Calculated properties

compound	symmetry	case	experiment	method	remark	result
Pb3HfTi2O9	Cmmm	at 8 GPa	-	LDA	-	direction-averaged hole mass m_h (harmonic mean) 0.407 m₀
PdS2	No. 164	P = 3 GPa	-	LDA	-	electronic density of states near the Fermi level (within about 0.2 eV) 0.346 states/eV per atom
In2AuP3	No. 156	-	-	PET-OMAD-S (machine-learned potential)	-	c44 9.08 GPa
Sr2NiGe3	No. 58	-	-	PBE	-	net magnetic moment μ 0.00 μB per atom
TaNbO5	No. 6	-	-	TPSS	-	computed direct gap E_g,dir 2.521 eV
rutile GeO2	No. 136	-	volume = 9.26 Å³/atom (diffraction)	r2SCAN	-	average volume per atom 9.3 A^3/atom
Ga2Al2SbPAs2	No. 39	-	-	MACE-MPA-0 (machine-learned potential)	-	average volume per atom 24.1 A^3/atom
TaTe2	No. 194	-	-	r2SCAN	-	electronic density of states near the Fermi level (within about 0.2 eV) 0.877 states/eV per atom
AlPN2	No. 156	-	-	r2SCAN+D3(BJ)	-	electronic density of states near the Fermi level (within about 0.4 eV) 0.150 states/eV per atom
Cu2TaNbS6	Pmc21	+0.8% uniaxial strain along [010]	-	PBE	-	lattice constant a 3.517 Å; cell length b 12.08 Å; c-axis length 9.585 Å; crystal density 4.840 g/cm³; average nearest-neighbour interatomic distance 2.293 Å; minimum first-shell distance around Ta 2.296 Å
PbAl2O4	No. 40	-	-	PBE	doubtful: it includes the strain energy of another functional's geometry	ΔE_f -2.52 eV atom⁻¹
Cs2CrCl4	No. 139	under biaxial strain of -1% in the (001) plane	-	PBEsol	-	net magnetic moment μ 0.57 μB per atom
RuCrCl6	-	two-dimensional (2D) nanosheet	-	PBE+D2	-	net magnetic moment μ 0.50 μB per atom
YCrO3	No. 167	-	-	HSE06	-	computed E_g 4.52 eV
CaAu2ZrS4	Pc	-	-	PBEsol	-	average volume per atom 22.0 A^3/atom
Al2PSb	R3m	+1.6% biaxial strain in the (0001) plane, other dimensions held	-	PBEsol	-	elastic strain energy 5.962 meV/atom; average in-plane normal stress (+ tensile, − compressive) 2.369 GPa
Ir2GaBi	No. 187	-	-	PBE	-	average volume per atom 19.4 A^3/atom
CaPbCrNbO6	No. 216	-	-	PBE	-	effective mass of electrons 0.59 m₀
t-ZrO2	-	-	ZrO2 (tetragonal, P42/nmc): smallest direct gap = 5.87 eV (film, nanostructure, 5 nm layers in Al2O3 nanolaminate, Al2O3 absorption subtracted, optical transmission and reflection)	PBEsol	-	computed direct gap E_g,dir 4.116 eV
alpha-Co2Si	-	-	-	PBE	-	electronic density of states near the Fermi level (within about 0.4 eV) 0.950 states/eV per atom; spin polarization P close to the Fermi level -3.33 %; highest spin moment of any atom 0.277 Bohr magnetons
CaFeZn	No. 26	-	-	PBE	-	average volume per atom 20.8 A^3/atom
TlCrV2O8	No. 11	-	-	PBE+U	-	ΔE_f -2.01 eV atom⁻¹
InGaN2	No. 156	under biaxial strain of -1.5% in the (0001) plane	-	LDA	-	softest optical mode frequency at q = 0 (negative if unstable) 103.9 cm⁻¹
Bi-I	-	uniaxially strained by +3% along [1-100]	-	AM05	doubtful: the cells may differ in a second way, such as a distortion that only some of them made, so their differences needn't come from the stated change	electronic density of states near the Fermi level (within about 0.2 eV) 0.076 states/eV per atom; elastic strain energy 1.288 meV/atom; σ (uniaxial, tension positive) -0.548 GPa
Hg5S2Se2Te	Imm2	+4.5% shear strain between [010] and [100]	-	Stillinger-Weber (force field)	-	elastic strain energy 2.573 meV/atom; tangential stress 0.656 GPa
CdHgSSe	P3m1	+1.6% uniaxial strain along [0001]	-	PBEsol+D3	without LO-TO splitting	highest-frequency Γ mode without LO–TO splitting 282 cm⁻¹
wurtzite GaAs	P63mc	-	GaAs (F-43m): volume = 22.59 Å³/atom (diffraction)	PET-MAD-S 1.6 (machine-learned potential)	-	average volume per atom 22.8 A^3/atom
TlBiMo2O6	Pmm2	-1.5% biaxial strain in the (100) plane	-	r2SCAN+rVV10	doubtful	elastic strain energy 7.067 meV/atom
Cd3GaN	No. 221	-	-	PBEsol	without LO-TO splitting	highest-frequency Γ mode without LO–TO splitting 370 cm⁻¹
ScLuTi2O6	No. 164	under biaxial strain of +1.6% in the (10-10) plane	-	SevenNet-l3i5 (machine-learned potential)	-	elastic strain energy 4.655 meV/atom; average in-plane normal stress (+ tensile, − compressive) 3.827 GPa
MgHgSe2	No. 186	-	-	PBE	-	computed E_g 0.25 eV
Mn2Fe4CdSn	R-3m	-	-	MACE-MPA-0 (machine-learned potential)	-	isotropic shear modulus μ (Hill approximation) 39.55 GPa; modulus of elasticity (Hill average) 106.7 GPa; c11 208.8 GPa; c12 84.36 GPa; c13 58.61 GPa; c33 238.3 GPa